Calculated properties

r2SCAN run on NaGaH4 in Cmcm, No. 63 finished: calculated min. direct gap = 5.55 eV
HSE06 run on Zr0.359Ti0.641S2 in P-3m1, No. 164, random alloy finished: calculated min. direct gap = 1.56 eV, calculated band-gap bowing = -0.27 eV
r2SCAN run on scheelite-type YVO4 finished: calculated min. direct gap = 3.18 eV [observed: YVO4 (I41/amd): optical gap = 3.78 eV (at an unstated temperature, by optical absorption, on a single crystal)]
r2SCAN run on MgCuAs in P4/nmm, No. 129 finished: calculated min. direct gap = 0.12 eV
r2SCAN run on Cu2ZnSnS4 in I-4, No. 82 finished: calculated min. direct gap = 0.48 eV, calculated electronic band gap Eg with SOC included = 0.47 eV
r2SCAN run on GdAlO3 perovskite in Pnma, No. 62 finished: calculated min. direct gap = 4.86 eV [observed: optical gap = 7.08 eV (host exciton energy)]
r2SCAN+rVV10 run on ScPSe2S2 in P-1, No. 2 finished: calculated min. direct gap = 1.60 eV